Simulation summary

BaCu$_{2}$O$_{2}$ in I4$_{1}$/amd, [100], [001] shear strain component = +4.5% by sX-LDA => theoretical smallest direct gap 2.962 eV
Mg$_{2}$GaPN$_{4}$ in Pmn2$_{1}$ by M05 => theoretical smallest direct gap 5.264 eV
CuHg$_{2}$AlTe$_{4}$ in Cm by HSE06 => theoretical smallest direct gap 0.770 eV, hole conductivity effective mass (directional harmonic mean) 0.201 m0
B2BrI5 in Pm, at 6 GPa by B1WC => theoretical smallest direct gap 2.898 eV
GaAl$_{2}$N$_{3}$ in P3m1, at a pressure of 4.5 GPa by PBEsol => theoretical smallest direct gap 3.106 eV [experiment: GaAl2N3 (alloy, P63mc): band gap 4.87 eV (film, optical transmittance and reflectance)]
cubic perovskite CsCaCl$_{3}$ by B3PW91 => theoretical smallest direct gap 7.269 eV
HfTiSi2C4 in P3m1 by r2SCAN+D3(BJ) => theoretical smallest direct gap 1.318 eV
Rb2Li2CaZnSe4 in C222, +1.12% shear strain between [010] and [001] by PBE0 => theoretical smallest direct gap 3.989 eV